DFT results

At the hybrid DFT (HSE06) level, cubic cesium auride (Fm-3m, No. 225) shows an atomic volume of 51.6 Å³ per atom. In the lab, CsAu (Pm-3m) shows a volume of 38.71 Å³/atom (diffraction).
According to BEEF-vdW, Mo3Ir (Pm-3n) has an atomic volume of 15.6 Å³ per atom.
According to PET-MAD-S 1.6+D3(BJ) (machine-learned potential), trigonal Hg1 Se6 Zn5 (P3m1, No. 156) has an atomic volume of 23.4 Å³ per atom.
At the DFT (r2SCAN) level, triclinic F6 K3 Zn1 (P-1, No. 2) (under biaxial strain of +1.5% in the (001) plane) shows an atomic volume of 16.4 Å³ per atom.
At the DFT (LDA) level, NiIn2 (I4/mcm) shows an atomic volume of 17.5 Å³ per atom.
According to TM, monoclinic Br2 Hf1 I4 Li2 (C2/m, No. 12) has an atomic volume of 34.6 Å³ per atom.
At the DFT-PBEsol level, Ba2TaSnO6 (P4/mmm) (+0.75% uniaxial strain along [110]) shows an atomic volume of 14.4 Å³ per atom.
At the MACE-MPA-0 (machine-learned potential) level, NiPt5Cu4Ga2 (C2/m) (at 8 GPa) shows an atomic volume of 13.2 Å³ per atom.